Computed values

MACE-MPA-0 (machine-learned potential) predicts that CoNiCu [Imm2, no. 44] has a formation energy of 0.09 eV per atom.
SCAN predicts that Mg<sub>2</sub>ZnO<sub>3</sub> [Immm, no. 71] (remark: doubtful: it includes the strain energy of another functional's geometry) has a formation energy of -2.56 eV per atom.
r²SCAN+D3(BJ) gives ordered In<sub>0.5</sub>Ga<sub>0.5</sub>Se [P-3m1, no. 164] (remark: doubtful: it includes the strain energy of another functional's geometry) a formation energy of -0.65 eV per atom.
SevenNet-l3i5 (machine-learned potential) gives ordered Sn<sub>0.5</sub>Si<sub>0.5</sub>O<sub>2</sub> [Cmmm, no. 65] a formation energy of -2.00 eV per atom.
r²SCAN+D3(BJ) predicts that AlB<sub>3</sub>N<sub>2</sub>P<sub>2</sub> [Cm, no. 8] (remark: doubtful: it includes the strain energy of another functional's geometry) has a formation energy of -0.40 eV per atom.
rev-vdW-DF2 gives CrTaSe<sub>4</sub> [Pmn2<sub>1</sub>, no. 31] a formation energy of -0.63 eV per atom.
PBEsol predicts that Al<sub>5</sub>InAs<sub>6</sub> [Cm, no. 8] has a formation energy of -0.39 eV per atom.
In experiments on CsI (Pm-3m), the formation enthalpy is -346.6 kJ/mol (298.15 K, evaluated thermochemical data). PET-OMAD-S (machine-learned potential) gives B2 cesium iodide a formation energy of -1.67 eV per atom.
PBEsol gives Si5C3 [Cm] a formation energy of 0.33 eV per atom.
PET-MAD-S 1.6+D3(BJ) (machine-learned potential) predicts that orthorhombic ordered Mg0.25Cd0.75S0.25Se0.25Te0.5 [Pmm2] has a formation energy of -0.82 eV per atom.
PBEsol predicts that HfSiC<sub>2</sub> [P3m1, no. 156] has a formation energy of -0.09 eV per atom.
PBE+D3(BJ) predicts that a freestanding sheet of ordered Sb<sub>2</sub>Se<sub>1.5</sub>Te<sub>1.5</sub> [Cm, no. 8] (1 layer) has a formation energy of -0.10 eV per atom.